Computed values

| formula | symmetry | case | functional | remark | result | measured |
|---|---|---|---|---|---|---|
| monoclinic Cd$_{2}$Sn$_{2}$AsP$_{3}$ | C2, monoclinic | - | r²SCAN+rVV10 | - | density 5.06 g/cc; decomposition energy (negative if stable) 2 meV/atom; cohesive energy per atom 3.07 eV per atom | - |
| tetragonal VRu$_{4}$Ga$_{3}$ | I4/mmm, tetragonal | - | DFT (r2SCAN) | - | cell volume per atom 13 A^3/atom | - |
| monoclinic BiSc$_{3}$S$_{6}$ | P2$_{1}$/m, monoclinic | - | derived from AMSET without the carriers' screening of phonons (r²SCAN's bands fitted to HSE06's, with spin-orbit coupling), and from the phonons' Boltzmann equation (r²SCAN) | - | maximum p-type thermoelectric figure of merit at 900 K (κ$_{L}$ scaled from 300 K) 0.339 | - |
| MgNi4O6 | Cmcm | - | DFT (r2SCAN) | - | modulus of rigidity (G) 79 GPa; tensile modulus 209 GPa | - |
| trigonal Mg$_{2}$ZnP$_{2}$ | P3m1, trigonal | - | r²SCAN+rVV10 | - | density 3.22 g/cc; decomposition energy (negative if stable) 12 meV/atom; cohesive energy per atom 3.12 eV per atom | - |
| CuBS2 | I-42d | - | Slack's formula on r²SCAN's elastic constants | - | Slack-model lattice thermal conductivity κ$_{L}$ at 300 K 16.0 W/(m·K) | - |
| MoSi2-type Hf$_{2}$Cu | I4/mmm, tetragonal | (1 0 3) slab | DFT (r2SCAN) | - | γ$_{surf}$ 1.9 J/m2 | - |
| tetragonal Hf$_{3}$SiO$_{8}$ | I$\bar{4}$2m, tetragonal | - | hybrid DFT (HSE06) | - | calculated band gap 6.3 eV | - |
| trigonal YMg$_{2}$Au$_{3}$ | P$\bar{3}$m1, trigonal | (10$\bar{1}$4) slab | DFT (r2SCAN) | - | electron work function 3.7 eV | - |
| orthorhombic MnNi$_{3}$Ga | Cmmm, orthorhombic | double counting: fixed, bands: r2scan, kelvin: 600, wavelength: 5000 | r²SCAN+DMFT at 600 K with a fixed double counting, paramagnetic, from the conductivity under 0.5 eV | - | ħω_p (DMFT, σ(ω) integrated from 0 to 0.5 eV) 4.09 eV | - |
| rhombohedral Y$_{6}$C$_{3}$Te$_{2}$ | R$\bar{3}$m, rhombohedral | - | DFT (r2SCAN) | - | modulus of rigidity (G) 46 GPa; tensile modulus 116 GPa | - |
| orthorhombic Y$_{3}$Al$_{4}$ | Immm, orthorhombic | (0 0 1) slab | DFT (r2SCAN) | - | γ$_{surf}$ 1.0 J/m2 | - |
| orthorhombic distrontium germanide | - | - | Boltzmann equation in r²SCAN | - | coherence fraction κ$_{C}$/(κ$_{P}$ + κ$_{C}$) at 300 K from r2SCAN BTE calculations 16.24 %; lattice thermal conductivity anisotropy ratio κ$_{max}$/κ$_{min}$ at 300 K (BTE, r2SCAN) 1.08; 300 K lattice thermal conductivity (LTC) in the lowest-κ direction from r2SCAN Boltzmann transport calculations 1.17 W/(m·K); mean fractional phonon linewidth at T = 300 K from r²SCAN Boltzmann transport calculations 2.55 %; r2SCAN direction-averaged lattice thermal conductivity κ$_{L}$ at 300 K 1.2 W/(m·K) | - |
| orthorhombic Si$_{2}$(CN$_{2}$)N$_{2}$ | Aea2, orthorhombic | - | r²SCAN+rVV10 | - | total magnetic moment per atom 0.0 μ_B/atom | - |
| FeB-type MnB | Pnma | - | DFT (r2SCAN) | - | density 6.56 g/cc; decomposition energy (negative if stable) -81 meV/atom; cohesive energy per atom 5.18 eV per atom; D(E$_{F}$) 0.19 per eV per atom | density 6.2 g/cm³ (288 K) |
| orthorhombic Hf$_{4}$O | Cmce, orthorhombic | (0 4 1) slab | DFT (r2SCAN) | - | γ$_{surf}$ 2.0 J/m2 | - |
| PrNHCl | P63mc | (10-13) surface | r²SCAN+rVV10 | may be polar | γ$_{surf}$ 0.9 J/m2 | - |
| Cd4Ta2O9 | P-3c1 | (0001) surface | DFT (r2SCAN) | - | valence band maximum below the vacuum level 5.7 eV | - |
| tetragonal Ti$_{5}$InSb$_{2}$ | I4/mcm, tetragonal | - | DFT (r2SCAN) | - | fraction of the positive contribution to thermal expansion canceled by modes with negative Grüneisen parameters at 300 K (r2SCAN) 0.00 %; mean linear thermal expansion coefficient at 300 K within the full quasi-harmonic approximation (r2SCAN) 10.7 ppm/°C | - |
| ThPtSn | F-43m | - | AMSET without the carriers' screening of phonons (r²SCAN's bands fitted to HSE06's, with spin-orbit coupling) | - | relative contribution of polar optical phonons to hole scattering in the pure crystal at 600 K 83 %; best-to-worst-axis S²σ ratio at 600 K from AMSET, at the hole concentration that maximises the best-axis S²σ 1.0; p-type PF_max (AMSET, best axis, 600 K) 175.6 μW/(cm K²); σ (p = 10¹⁹ cm⁻³, 600 K, AMSET) 206 S/cm; hole mobility at p = 10¹⁹ cm⁻³ and 600 K (AMSET) 129 cm² V⁻¹ s⁻¹ | - |
| cubic vanadium nitride | - | - | DFT (r2SCAN) | - | v$_{F}$ (rms) 3.40 10⁵ m/s; ħω_p,a 5.29 eV; b-axis plasma frequency 5.29 eV; plasma frequency along the c axis 5.29 eV | - |
| Cu2InBSe4 | I-4 | elements: metals | hybrid DFT (HSE06) | - | energy cost of the most favourable interchange of two atoms of different species 0.77 eV | - |
| rhombohedral arsenic triselenide (As$_{2}$Se$_{3}$) | R$\bar{3}$m, rhombohedral | - | HSE06+D3 | - | cell volume per atom 22 A^3/atom | As2Se3 (P21/c): volume 25.62 Å³/atom (diffraction) |
| B2 indium monotelluride | - | - | r²SCAN+rVV10 | - | modulus of rigidity (G) 6 GPa; tensile modulus 18 GPa | - |
| orthorhombic CdSiN$_{2}$ | Pna2$_{1}$, orthorhombic | - | hybrid DFT (HSE06) | - | calculated minimum direct band gap 3.39 eV | - |
| Mn3Zn11 | Immm | - | DFT (r2SCAN) | - | density 7.14 g/cc; decomposition energy (negative if stable) 55 meV/atom; cohesive energy per atom 1.87 eV per atom; D(E$_{F}$) 0.30 per eV per atom | - |
| monoclinic Th$_{4}$B$_{2}$C$_{5}$ | C2/m, monoclinic | - | G0W0 from r²SCAN | - | hot-electron lifetime at 2 eV (G0W0) 7.1 fs; electron λ$_{inel}$ (2 eV, G₀W₀) 1.9 nm; electron λ$_{inel}$ (5 eV, G₀W₀) 0.4 nm; quasihole lifetime at 2 eV from one-shot GW 4.1 fs; hot-hole inelastic mean free path λ$_{h}$ at 2 eV from one-shot GW 0.9 nm | - |
| tetragonal AgGa$_{2}$AsSe$_{2}$ | I$\bar{4}$m2, tetragonal | - | DFT (r2SCAN) | - | modulus of rigidity (G) 24 GPa; tensile modulus 64 GPa | - |
| rhombohedral BiSbTe$_{2}$S | R3m, rhombohedral | - | rev-vdW-DF2 | - | total magnetic moment per atom 0.0 μ_B/atom | - |
| cubic AcTiO$_{3}$ | Pm$\bar{3}$m, cubic | - | DFT (r2SCAN) | - | maximum atomic magnetic moment μ$_{max}$ 0.33 μ_B; saturation magnetisation μ_0M_s 0.00 T; modulus of the electron spin polarization P(E$_{F}$) 0.00 %; energy by which FM order is favored over the best competing order -8 meV per magnetic atom | - |
| tetragonal Ca$_{2}$C | P4/mmm, tetragonal | - | DFT (r2SCAN) | - | formation energy from the elements -0.1 eV per atom | - |
| triclinic Y$_{2}$MoO$_{3}$(SeO$_{3}$)$_{3}$ | P$\bar{1}$, triclinic | - | r²SCAN+rVV10, without spin-orbit coupling, over all directions | - | effective mass of electrons 8.10 m_e | - |